| Formula | Symmetry | Case | Theory | Remark | Calculated energy gap [eV] | measured |
|---|---|---|---|---|---|---|
| rhombohedral barium metatitanate | - | - | GW (G₀W₀@PBE) | - | 3.92 | BaTiO3 (tetragonal, P4mm): band gap = 3.2 eV |
| trigonal SnGeSi₂O₈ | P321 | P321 site ordering, fraction of unlike pairs = 100% | PBEsol | - | 2.87 | - |
| cubic Sr₂TiGeO₆ | Fm3̄m | - | GW (G₀W₀@PBE) | - | 4.41 | - |
| orthorhombic PbCd₂SeTe₂ | Imm2 | - | HSE06 | - | 1.42 | - |
| orthorhombic BeCd₂HgS₄ | Pmm2 | - | WC | - | 0.88 | - |
| monoclinic Zn₄Se₂STe | Pm | (010) in-plane biaxial strain of +0.75% | PBE | - | 0.74 | - |
| MgSiN2 | R3m | - | HSE06 | - | 2.72 | MgSiN2 (Pna21): band gap = 5.6 eV (X-ray emission and absorption) |
| monoclinic disilver carbonate (Ag₂CO₃) | C2/m | in the Na₂CO₃ lattice | HSE06@PBE | - | 2.27 | unstrained Ag2CO3 (monoclinic, P21/m): band gap = 2.5 eV |
| tin(II) oxide (SnO) | - | 2D sheet, uniaxially strained in-plane by +2%, normal to a shortest lattice vector | LDA | - | 2.46 | - |
| trigonal ScLuO₃ | P3m1 | (0001) in-plane biaxial strain of +1.6% | GW (G₀W₀@PBE) | doubtful | 4.39 | - |
| rhombohedral Ni₃Cu₃In₂ | R3̄m | - | revPBE | - | 0.00 | - |
| tetragonal lead(II) titanate | - | - | PBEsol | - | 1.74 | - |
| monoclinic SnPtSSe₃ | Pm | - | rev-vdW-DF2 | - | 0.16 | - |
| tetragonal chromium(III) nitride (CrN) | I4/mmm | (001) in-plane biaxial strain of +1% | PBEsol | - | 0.00 | - |
| monoclinic TlInN₂ | Cm | shear strain of +3% between the [001] and [010] directions | r2SCAN | - | 0.00 | - |
| cubic rubidium chloride (RbCl) | Pm3̄m | - | HSE06@PBE | - | 6.44 | RbCl (rock salt, Fm-3m): band gap = 8.5 eV (mostly low-temperature values) |
| trigonal In₂AlP₂As | P3m1 | in the In₂GaP₂As lattice | rSCAN | - | 1.06 | - |
| trigonal Cs₄Au₆S₅ | P31m | -0.5% [112̄0] uniaxial strain | HSE06@PBE | - | 3.12 | - |
| tetragonal NbNi₂Ga | P4/mmm | - | rSCAN | - | 0.00 | NbNi2Ga (Heusler, Fm-3m): band gap = 0 eV (a metal, no gap) |
| Hf₂ZrS₃Se₃ | - | 2D sheet, +0.5% uniaxial strain along the shortest lattice vector | PBEsol | - | 0.63 | - |
| hexagonal TaNbW₂S₄Se₄ | P6̄m2 | under biaxial strain of +1.6% in the (0001) plane, other dimensions fixed | PBE+D3(BJ) | - | 0.00 | - |
| cubic Na₃SbO₃ | I4̄3m | - | PBE | - | 3.10 | - |
| Sb₂Ge₃O₉ | - | 2D sheet | PBE0@PBE | - | 6.34 | - |
| orthorhombic ordered W₀.₂₅Mo₀.₇₅Se₂ | Pmm2 | shear strain of +3.6% between the [100] and [010] directions | PBEsol0 | - | 1.88 | - |
| tetragonal Cd₂ZnSe₃ | I4̄m2 | (001) in-plane biaxial strain of +3% | HSE06@PBE | - | 1.44 | unstrained Cd2ZnSe3 (alloy, P63mc): band gap = 1.99 eV (295 K, photoluminescence) |
| orthorhombic HfF₂I₂ | Cmmm | at p = 1.5 GPa | HSE06@PBE | - | 2.65 | - |
| monoclinic BaCaHf₂O₆ | Pm | +1.5% [010] uniaxial strain | PBEsol | - | 3.42 | - |
| alpha-lithium metagallate | - | - | HSE06@PBE | - | 6.18 | LiGaO2 (Pna21): band gap = 5.2 eV |
| orthorhombic VWSi₄ | Cmmm | -0.5% [100] uniaxial strain | LDA | - | 0.00 | - |
| monoclinic ZrGe₄SiN₈ | C2/m | - | PBE | - | 0.75 | - |
| rhombohedral RbScO₂ | R3̄m | - | LDA | - | 3.17 | - |
| tetragonal NaAgO | I4/mmm | - | HSE06@PBE | - | 2.37 | - |